Calculated properties

[r2SCAN] SrGeTeS6 (P312): mean atomic volume = 25 A^3/atom
[PBE] wurtzite InAs (P63mc, No. 186): mean atomic volume = 29 A^3/atom [lab value: InAs (F-43m): volume 27.79 Å³/atom (diffraction)]
[MACE-MPA-0 (machine-learned potential)] Mo3Fe3Sn2 (Amm2, No. 38), +2.4% [001] uniaxial strain: mean atomic volume = 16 A^3/atom
[PBE] WNbO4 (Cmmm, No. 65), under 4 GPa: mean atomic volume = 11 A^3/atom
[PBE] MnPtNi2 (Pmm2, No. 25), (010) biaxial strain, ε = -2.4%: mean atomic volume = 12 A^3/atom
[PBEsol] Sr4BiSb (Fmm2, No. 42): mean atomic volume = 37 A^3/atom
[PBEsol] SnTe (R3m, No. 160): mean atomic volume = 31 A^3/atom [lab value: SnTe (Fm-3m): volume 31.45 Å³/atom (diffraction)]
[PET-MAD-S 1.6 (machine-learned potential)] VHfSiN (R3m, No. 160): mean atomic volume = 13 A^3/atom
[PBEsol] LiMg2 (P-3m1, No. 164): mean atomic volume = 22 A^3/atom
[GFN1-xTB (tight binding)] B8 BeSe: mean atomic volume = 15 A^3/atom
[PBEsol] HfZr3Ti2N6 (P-3m1): mean atomic volume = 11 A^3/atom
[r²SCAN+rVV10] Pb2ZrTiO6 (P4/mmm), at 9 GPa: mean atomic volume = 13 A^3/atom
[MACE-MPA-0 (machine-learned potential)] Fe5ZnO8 (F-43m, No. 216) (remark: not the ground state): mean atomic volume = 12 A^3/atom
[SevenNet-0 (machine-learned potential)] LiNiP2O7 (C2, No. 5), (100) biaxial strain, ε = +1.6%: mean atomic volume = 11 A^3/atom
[PBE] ordered W0.5Mo0.5O3 (Pmm2, No. 25), under 5 GPa: mean atomic volume = 14 A^3/atom
[PBE] MnFeNi6 (P4/mmm), +2.4% biaxial strain in the (001) plane: mean atomic volume = 11 A^3/atom